First-principles data

Q: What does SevenNet-l3i5+D3(BJ) (machine-learned potential) give for ordered In0.8Ga0.2P (space group I-4)?
A: The bulk modulus is 62 GPa.

Q: What does DFT (PBEsol) give for A-type cerium(III) oxide (-3% biaxial strain in the (11-20) plane)?
A: The strain normal to the (11-20) plane is 3.035 %.

Q: What does HSE06 hybrid DFT give for La2InTe (space group R-3m)?
A: The lowest optical phonon at the zone centre (negative if imaginary) is 91.66 cm⁻¹.

Task: estimate the SevenNet-0 (machine-learned potential) result for Y2OsNiGe4 (space group Amm2) (remark: doubtful: it relaxed to a cell whose proportions differ from the given one's by over 8%; without LO-TO splitting).
Answer: highest zone-center phonon frequency 288 cm-1

Q: What does HSE06 hybrid DFT give for BaIn2B2O7 (space group Cmcm)?
A: The density is 4.857 g/cm³, the mean distance to the nearest neighbour is 1.703 Å, the lattice constant a is 12.55 Å, the lattice constant b is 8.674 Å, the lattice constant c is 6.288 Å and the mean distance from the In site to its 4 nearest neighbours is 2.065 Å.

Q: What does MS-B86bl give for ordered Rh5Sn0.5Ge2.5 (space group Pm)?
A: The density of states within about 0.4 eV of the Fermi level is 0.521 states/eV per atom.

Task: estimate the HSE06 hybrid DFT result for MnFe3B4 (space group Pmm2).
Answer: density of states within about 0.4 eV of the Fermi level 0.233 states/eV per atom, spin polarisation near the Fermi level -24.40 % and largest spin moment on one atom 2.957 μB

Task: estimate the SCAN result for Li2HCl (space group R-3m) (remark: doubtful).
Answer: hole mass (harmonic mean over directions) 0.870 m_e

Q: What does BEEF-vdW give for r-BN (space group R3m) (at 6 GPa)?
A: The mean electron effective mass is 0.49 m_e.

Task: estimate the HSE12s result for YCuSe2 (space group C2/m).
Answer: lowest optical phonon at the zone centre (negative if imaginary) 66.06 cm⁻¹

Task: estimate the HISS result for Mo2WPt6Cu3 (space group Cmmm).
Answer: density of states within about 0.4 eV of the Fermi level 0.383 states/eV per atom

Task: estimate the DFT (PBEsol) result for Al5Ga3P4As4 (space group P1) (-3% uniaxial strain along [100]).
Answer: lattice constant a 6.755 Å, lattice constant b 7.094 Å, lattice constant c 7.313 Å, density 4.631 g/cm³, mean distance to the nearest neighbour 2.500 Å and shortest distance from As to its first shell of neighbours 2.548 Å

Task: estimate the rigid-ion Morse (force field) result for SrSnO3 (space group Imma) (+2% biaxial strain in the (100) plane).
Answer: volume 13.8 Å³/atom
In experiments on unstrained SrSnO3 (Pnma), the volume is 13.07 Å³/atom (diffraction).

Task: estimate the evGW@r2SCAN result for GeSe2 (space group I-42d).
Answer: calculated smallest direct gap 3.514 eV
As measured, GeSe2 (P21/c) has a band gap of 2.5 eV (crystalline).

Q: What does mTASK give for Hf2Fe2Ir2TlGa (space group P-4m2)?
A: The calculated band gap is 0.00 eV.

Q: What does r2SCAN meta-GGA give for Nb4Ag (space group I4/m) (on the lattice of Mo4Ag)?
A: The density of states within about 0.2 eV of the Fermi level is 0.860 states/eV per atom, the shear modulus (Hill average) is 69.53 GPa, the Young's modulus (Hill average) is 191.1 GPa, the elastic constant C11 is 348.2 GPa, the elastic constant C12 is 189.5 GPa and the elastic constant C13 is 215.8 GPa.